Formula & Space group & Method & Remark & Result & measured \\
\hline
rhombohedral Sb2TeSe2 & R3m, #160 & HSE06 & - & calculated Eg^dir 0.44 eV & - \\
orthorhombic ordered Ba0.5Sr0.5HfTe3 & Pmn2_1, #31 & HSE06 & - & calculated Eg^dir 0.95 eV & - \\
trigonal Ni2TeO6 & P312, #149 & r²SCAN & - & calculated Eg^dir 1.18 eV & - \\
tetragonal Ba4OTe3 & P4/nmm, #129 & HSE06 & - & calculated Eg^dir 2.44 eV & - \\
hexagonal RbYO2 & P6_3/mmc, #194 & HSE06 & - & calculated Eg^dir 5.44 eV & - \\
CaLu2HfO6 & P-1 & r²SCANh & - & calculated Eg^dir 6.33 eV; calculated band gap including spin-orbit coupling 6.23 eV; theoretical density 8.60 g/cm^3; E_compound − E_competing phases 53 meV per atom & - \\
orthorhombic calcium strontium orthosilicate & Pnma, #62 & r²SCAN & - & calculated Eg^dir 5.31 eV & - \\
K2NaYF6 & Fm-3m & HSE06 & - & calculated Eg^dir 8.58 eV & - \\
trigonal Si4BiAs5 & P-3m1, #164 & r²SCAN & - & calculated Eg^dir 0.66 eV & - \\
orthorhombic CoVO4 & Pnc2, #30 & HSE06 & - & calculated Eg^dir 2.52 eV & - \\
orthorhombic BaAu2SnS5 & C222_1, #20 & r²SCAN & - & calculated Eg^dir 0.56 eV; calculated band gap including spin-orbit coupling 0.42 eV & - \\
rhombohedral zinc phosphorus triselenide & R-3, #148 & r²SCANh & - & calculated Eg^dir 2.57 eV; theoretical density 4.62 g/cm^3; E_compound − E_competing phases -3 meV per atom & - \\
monoclinic Ag2TeI6 & C2/m, #12 & r²SCAN & - & calculated Eg^dir 1.49 eV & - \\
rhombohedral LiBiSe2 & R-3m, #166 & HSE06 & - & calculated Eg^dir 1.54 eV & - \\
wurtz-stannite Ag2HgGeS4 & Pmn21 & HSE06 & - & calculated Eg^dir 1.35 eV & - \\
orthorhombic Bi2TeSe2 & Pnma, #62 & HSE06 & - & calculated Eg^dir 1.20 eV & Bi2TeSe2 (alloy, R-3m): band gap = 0.25 eV (ARPES at 10-80 K) \\
monoclinic Cs3NiO2(O2)2 & C2, #5 & r²SCAN+U & - & calculated Eg^dir 0.92 eV & - \\
tetragonal ErOBr & P4/nmm, #129 & GGA-PBE & 4f levels left out & calculated Eg^dir 4.50 eV & - \\
rhombohedral magnesium indium selenide & R-3m, #166 & HSE06 & - & calculated Eg^dir 1.35 eV; theoretical density 4.70 g/cm^3; E_compound − E_competing phases -16 meV per atom & - \\
MgTiN2 & R-3m & HSE06 & - & calculated Eg^dir 2.57 eV & - \\
trigonal AlSiTe3 & P-31m, #162 & HSE06 & - & calculated Eg^dir 1.74 eV & - \\
monoclinic Ca3Al2As4 & C2/c, #15 & HSE06 & - & calculated Eg^dir 1.70 eV & - \\
orthorhombic Mg2TcO4 & Imm2, #44 & r²SCAN & - & calculated Eg^dir 1.89 eV & - \\
tetragonal lithium hydroxide & P4/nmm, #129 & HSE06 & - & calculated Eg^dir 5.94 eV & - \\